Task: estimate the r2SCAN result for ThNH (P4/nmm).
Answer: density 8.64 g/cm³, energy above competing phases 47 meV/atom and cohesive energy 5.77 eV/atom

Task: estimate the r2SCAN+rVV10 result for the (011̄5) face of CaY₃ZnInSe₈ (R3m).
Answer: surface energy 0.60 J/m²

Q: What does r2SCAN give for the (100) face of In₂Nb₃Mo₃O₁₂ (Pmm2)?
A: The surface energy is 0.10 J/m².

Q: What does r2SCAN give for ZrO₂ (zirconium dioxide) (P2₁/m)?
A: The net magnetic moment is 0.00 μB per atom.

When KB21H18 (C2) is measured, the volume is 9.38 Å³/atom (diffraction).
Q: What does r2SCAN give for KB₂₁H₁₈ (P6₃/m)?
A: The volume is 9.6 Å³ per atom.

Q: What does HSE06 give for Hg₄SeS₃ (Pmn2₁)?
A: The calculated band gap is 0.30 eV.

Task: estimate the PBEsol result for Li₃In₃Rh₄F₂₄ (R3̄).
Answer: volume 12.0 Å³ per atom

Q: What does r2SCAN give for TiV₂O₇ (Pa3̄)?
A: The density is 2.77 g/cm³, the energy above competing phases is -20 meV/atom and the cohesive energy is 6.14 eV/atom.

Q: What does PBEsol give for the (110) face of Mg₂Zr₃N₅ (I4/mmm)?
A: The work function is 2.85 eV.

Measurements on BeTe (F-43m) find a cohesive energy of 661 kJ/mol (heats of formation). Measurements on BeTe (zincblende, F-43m) find a density of 5.09 g/cm³ (calculated (X-ray) density).
Task: estimate the r2SCAN+rVV10 result for BeTe (beryllium telluride) (P4₂/mnm).
Answer: density 4.80 g/cm³, energy above competing phases 76 meV/atom and cohesive energy 3.57 eV/atom

Task: estimate the r2SCAN+rVV10 result for the (141) face of Na₂CdSe₂ (Ibam).
Answer: surface energy 0.46 J/m²

Task: estimate the HSE06 result for SnVO₄ (Cmmm).
Answer: calculated least direct gap 2.90 eV, density 5.98 g/cm³ and energy above competing phases 34 meV/atom

Task: estimate the r2SCAN+rVV10 result for rhombohedral GeSe (R3m).
Answer: net magnetic moment 0.00 μB per atom

Task: estimate the RPBE result for the (010) face of Tc₃Co (Pmmn).
Answer: adsorption energy of N by RPBE -1.13 eV

Q: What does r2SCAN+rVV10 give for Sc₄GeSe₃ (I4/mmm) (remark: 90% if the elements aren't told apart)?
A: The share of the equilibrium shape on its main form of face is 59 %.

Task: estimate the r2SCAN+rVV10 result for AgMnF₉ (P3̄).
Answer: density 4.20 g/cm³ and cohesive energy 2.92 eV/atom